{"compound": "Ge3Si3N8", "space_group": "Pm", "system": "neutral Ge vacancy (site 2 of 3), 28-atom cell", "method": "r²SCAN", "remark": "doubtful", "largest single-site spin moment (m_max) [Bohr magnetons]": 0.677}
{"compound": "cubic IrRhZnGe", "space_group": "No. 216", "method": "PET-OMat-S (machine-learned potential)", "shear modulus (VRH average) [GPa]": 45.70, "isotropic Young's modulus in the Voigt–Reuss–Hill (VRH) scheme [GPa]": 127.0, "single-crystal elastic constant C11 [GPa]": 233.5, "single-crystal elastic constant C12 [GPa]": 171.0, "single-crystal elastic constant C44 [GPa]": 58.98, "Poisson's ratio (Voigt–Reuss–Hill average)": 0.390}
{"compound": "h-tungstic oxide(11-20) surface", "space_group": "No. 191", "system": "5.0 Å film", "method": "r²SCAN", "nearest-neighbor distance averaged over all atoms [Å]": 1.807, "film thickness (nucleus to nucleus) [Å]": 5.074, "shortest nearest-neighbor distance [Å]": 1.722}
{"compound": "orthorhombic NiCu₂(100) surface", "space_group": "No. 71", "system": "6.2 Å film", "method": "GGA-PBEsol", "nearest-neighbor distance averaged over all atoms [Å]": 2.416, "film thickness (nucleus to nucleus) [Å]": 4.890, "shortest nearest-neighbor distance [Å]": 2.341}
{"compound": "trigonal Ga₂AlPAs₂", "space_group": "No. 156", "system": "neutral As-on-Ga antisite defect (next to 4 As), 24-atom cell", "method": "r2SCAN+D3(BJ)", "calculated energy gap between occupied and unoccupied states [eV]": 0.080}
{"compound": "trigonal RbLiCu₂Te₂", "space_group": "No. 164", "system": "neutral Cu-on-Li antisite defect, 24-atom cell, from the pure elements", "method": "PBE+D3(BJ)", "remark": "doubtful: it includes the strain energy of another functional's geometry", "formation energy E_f [eV]": 1.8}
{"compound": "Ga2AlSb3", "space_group": "P3m1", "system": "(11-20) surface, 6.6 Å film", "method": "GGA-PBE", "nearest-neighbor distance averaged over all atoms [Å]": 2.688, "film thickness (nucleus to nucleus) [Å]": 4.931, "shortest nearest-neighbor distance [Å]": 2.675}
{"compound": "tetragonal CeCo₂Si₂", "space_group": "No. 139", "method": "RPBE", "average DOS within approximately ±0.4 eV of the Fermi level [states/eV per atom]": 1.326}
{"compound": "monoclinic MnVSi₂", "space_group": "No. 4", "method": "GGA-PBEsol", "mean atomic volume [Å³/atom]": 12}
{"compound": "rhombohedral BeSnAs₂(11-20) surface", "space_group": "No. 160", "system": "5.9 Å film", "method": "PET-MAD-S 1.6 (machine-learned potential)", "surface energy σ [J/m^2]": 0.8}
{"compound": "CuGeAs", "space_group": "F-43m", "system": "neutral N interstitial, 24-atom cell, from the pure elements", "method": "LDA", "formation energy E_f [eV]": 1.6}
{"compound": "monoclinic Sr₂Pb₂Bi₂AsCl₃", "space_group": "No. 8", "method": "PET-MAD-S 1.6 (machine-learned potential)", "shear modulus (VRH average) [GPa]": 10.27, "isotropic Young's modulus in the Voigt–Reuss–Hill (VRH) scheme [GPa]": 27.61, "frequency of the highest optical mode at Γ in the computed cell [cm-1]": 191.8, "Poisson's ratio (Voigt–Reuss–Hill average)": 0.344, "longitudinal wave speed cL in a polycrystal [km s⁻¹]": 2.643, "transverse elastic wave velocity in the polycrystal [km s⁻¹]": 1.289}
{"compound": "rocksalt chromium monotelluride(001) surface", "system": "14.3 Å film", "method": "SevenNet-l3i5 (machine-learned potential)", "surface energy σ [J/m^2]": 0.4}
{"compound": "delta-MoN", "space_group": "P63mc", "system": "neutral Mo vacancy (site 1 of 2), 32-atom cell", "method": "GGA-PBEsol", "average DOS within approximately ±0.4 eV of the Fermi level [states/eV per atom]": 0.435}
{"compound": "hexagonal NbVN₂(11-20) surface", "space_group": "No. 187", "system": "7.2 Å film", "method": "GGA-PBE", "average DOS within approximately ±0.2 eV of the Fermi level [states/eV per atom]": 0.681}
{"compound": "Sn2GeSe6", "space_group": "P-31m", "system": "sheet, 1 layer", "method": "r2SCAN+rVV10", "cleaving energy [J/m^2]": 0.3}
{"compound": "tetragonal YTiGe", "space_group": "No. 129", "system": "neutral Y vacancy, 24-atom cell", "method": "GGA-PBEsol", "average DOS within approximately ±0.4 eV of the Fermi level [states/eV per atom]": 1.119}
{"compound": "orthorhombic GaAlNAs", "space_group": "No. 26", "method": "SevenNet-l3i5 (machine-learned potential)", "remark": "doubtful: it relaxed to a cell whose proportions differ from the given one's by over 8%", "ΔEf [eV/atom]": -0.4}
{"compound": "GeSiO4", "space_group": "P-421m", "system": "(100) surface, 4.4 Å film", "method": "GGA-PBE", "nearest-neighbor distance averaged over all atoms [Å]": 1.680, "film thickness (nucleus to nucleus) [Å]": 3.810, "shortest nearest-neighbor distance [Å]": 1.631}
{"compound": "trigonal Al₆PN₂As₃", "space_group": "No. 157", "system": "neutral N vacancy, 36-atom cell, from the pure elements", "method": "r²SCAN", "formation energy E_f [eV]": 4.0}
{"compound": "orthorhombic SiO₂ (silicon dioxide)", "space_group": "No. 70", "system": "neutral O vacancy (site 2 of 2), 36-atom cell", "method": "HSE06@PBE", "calculated widest DOS gap near the Fermi level EF [eV]": 6.704, "calculated energy gap between occupied and unoccupied states [eV]": 6.704, "measured": "SiO2 (P3221): optical gap 8.5 eV (the onset of absorption, not the exciton's peak, at 80 K, by optical absorption, on a single crystal)"}
{"compound": "Mo4SeS3Te4", "system": "sheet", "method": "GGA-PBEsol", "remark": "doubtful: the cell and its end members may not have kept one structure", "mixing enthalpy ΔH_mix with respect to MoSeTe and MoSTe in the same 2D structure [meV atom⁻¹]": -2.142}
{"compound": "tetragonal tungsten disilicide", "space_group": "No. 139", "system": "vanadium-for-W substitution, 20% V", "method": "r²SCAN", "average DOS within approximately ±0.4 eV of the Fermi level [states/eV per atom]": 0.215}
{"compound": "orthorhombic Mo₉B₅P", "space_group": "No. 65", "system": "close pair", "method": "LDA", "remark": "doubtful: it includes the strain energy of another functional's geometry", "pair interaction energy (negative = attractive) [eV]": 0.019}
{"compound": "Sc3AlGa2N6", "space_group": "C2/m", "method": "GGA-PBE", "calculated widest DOS gap near the Fermi level EF [eV]": 1.278, "calculated energy gap between occupied and unoccupied states [eV]": 1.278}
{"compound": "TiSnS4", "space_group": "Imma", "system": "(110) surface, 5.0 Å film", "method": "revTPSS", "electron affinity χ [eV]": 5.2}
{"compound": "Ba₂GeSi", "system": "(010) film, about 8 Å thick (on the ordered crystal's own axes)", "method": "r²SCAN", "average DOS within approximately ±0.2 eV of the Fermi level [states/eV per atom]": 0.756}
{"compound": "γ-TaNO(110) surface", "system": "3.7 Å film", "method": "LDA", "electron affinity χ [eV]": 4.3}
{"compound": "HfTiSi4", "space_group": "C2/m", "system": "Al substituting for Si (next to 3 Hf, 4 Si and 1 Ti), 4.17% Al", "method": "GGA-PBE", "average DOS within approximately ±0.4 eV of the Fermi level [states/eV per atom]": 0.266}
{"compound": "triclinic BiSbP₂O₁₀", "space_group": "No. 2", "method": "MACE-MPA-0 (machine-learned potential)", "bulk modulus K [GPa]": 64}
{"compound": "hexagonal YSeH(11-20) surface", "space_group": "No. 187", "system": "7.6 Å film", "method": "HSE06@PBE", "electron affinity χ [eV]": 2.9}
{"compound": "t-hafnium dioxide(100) surface", "system": "3.6 Å film", "method": "GGA-PBE", "ionisation energy [eV]": 6.2}